DFT results

Q: What does DD-r2SCANH with spin-orbit coupling give for CuInSiS4 (I-4)?
A: The minimum direct energy gap less the fundamental gap with the dielectric-dependent hybrid DD-r²SCANH is 0.05 eV.

Q: What does r²SCAN give for CaCu3V4O12 (Im-3)?
A: The total magnetic moment per atom is 0.05 μ_B/atom.

Q: What does PBEsol+DMFT at 600 K, paramagnetic give for Al2VO5 (Cmcm) (double counting: following, kelvin: 600)?
A: The DMFT gap in the paramagnetic phase is 0.5 eV, the largest long-time local moment (z component, paramagnetic DMFT) is 0.99 μ_B and the largest unscreened (instantaneous) local moment along one axis within DMFT is 1.54 μ_B.

Task: estimate the r²SCAN result for Cr4Ni15Ga (P4/mmm).
Answer: mean atomic volume 11.0 A^3/atom

Task: estimate the G0W0 with spin-orbit coupling result for Pb9TiO11 (P4).
Answer: calculated E_gap 2.67 eV

Q: What does GGA-PBEsol give for a neutral N vacancy in Ti7VN8 (Fm-3m) (N-rich)?
A: The energy of formation is 2.46 eV.

Q: What does r2SCAN+rVV10 give for Co2Sn13 (P-1)?
A: The degree of elongation of the equilibrium particle shape is 1.07, the flatness of the minimum-surface-energy crystal shape is 1.09, the percentage area of the main crystallographic form in the equilibrium habit is 19 %, the Wulff-shape surface energy Σγ_hkl A_hkl/ΣA_hkl is 0.67 J/m², the formation energy at a particle size of 5 nm is 0.226 eV per atom and the particle sphericity from the Wulff construction is 0.92.

Task: estimate the r²SCAN result for Ce3NpO8 (R-3m).
Answer: calculated direct gap E_g^dir 0.33 eV

Task: estimate the r2SCAN+rVV10 result for MgHgSi2P4 (I-4).
Answer: mean atomic volume 20.8 A^3/atom

Task: estimate the r2SCAN+rVV10 result for the (001) surface of Sr3CuGe2 (Pnma).
Answer: E_surf 0.80 J/m²

Q: What does RPBE give for the (310) surface of FeCo4Al (C2/m)?
A: The E_ads(O) from RPBE is -0.442 eV.

Task: estimate the r²SCAN result for KCu4AsS4 (P21).
Answer: mean atomic volume 19.4 A^3/atom
In the lab, it shows a volume of 19.65 Å³/atom (293 K, diffraction).

Q: What does r²SCAN give for BaAg2GeS4 (I-42m) (gap: HSE06, wavelength: 589, thickness: 500)?
A: The calculated Kane parameter E_p for the transition across the lowest direct bandgap is 0.00 eV.

Q: What does HSE give for Nd3NS3 (Pnma) (remark: 4f levels left out)?
A: The calculated E_gap is 1.91 eV.

Q: What does r²SCAN give for NbGe (P213)?
A: The mass density is 8.11 g/cm³, the energy above the lowest-energy combination of other phases is 69 meV atom⁻¹, the cohesive energy (E_coh) is 5.53 eV per atom and the D(E_F) is 0.38 per eV per atom.

Task: estimate the the study of a defect (r2SCAN, against HSE06's band edges) result for Na in an interstitial position in fergusonite lutetium niobate.
Answer: ΔH_f of the defect at E_F = E_VBM + E_g/2 in its most favorable growth limit 1.20 eV and interstitial formation energy at mid-gap (elemental reference) 0.29 eV

Task: estimate the r²SCAN result for Ba2Rh12Sb7 (P-6).
Answer: transport spin polarisation P_t (negative for minority spin) 0.00 %, minimum plasma energy ħω_p over all directions 1.35 eV, intraband plasma frequency maximised over crystal directions 1.89 eV, ρλ product 35.6 10⁻¹⁶ Ω m², ρ × λ (best axis) 25.1 10⁻¹⁶ Ω m² and ρλ along the worst axis 45.0 10⁻¹⁶ Ω m²

Task: estimate the r²SCAN result for Rh2Ta9S6 (P-62m).
Answer: mass density 10.67 g/cm³, energy above the lowest-energy combination of other phases 42 meV atom⁻¹, cohesive energy (E_coh) 6.73 eV per atom and D(E_F) 0.38 per eV per atom

Task: estimate the the study of a defect (r2SCAN, against HSE06's band edges) result for Cu in an interstitial position in YSGG garnet.
Answer: ΔH_f of the defect at E_F = E_VBM + E_g/2 in its most favorable growth limit 3.17 eV and formation energy of interstitial Cu at mid-gap, referenced to elemental Cu 3.17 eV

Q: What does r2SCAN+rVV10 give for the (11-20) surface of VZn6 (R-3)?
A: The E_surf is 1.24 J/m².

Task: estimate the r2SCAN+rVV10 result for LaGaTe2 (Cmcm).
Answer: mass density 5.87 g/cm³, energy above the lowest-energy combination of other phases 50 meV atom⁻¹, cohesive energy (E_coh) 4.30 eV per atom and D(E_F) 0.08 per eV per atom

Task: estimate the r²SCAN result for HoCoNi (Imma).
Answer: shear modulus of elasticity 38 GPa and E 104 GPa

Task: estimate the r2SCAN+rVV10 result for AgCd2InS4 (Cm).
Answer: bulk modulus B_0 59 GPa

Task: estimate the r²SCAN result for Sc2FeGa8 (P4/mmm).
Answer: mean atomic volume 16.4 A^3/atom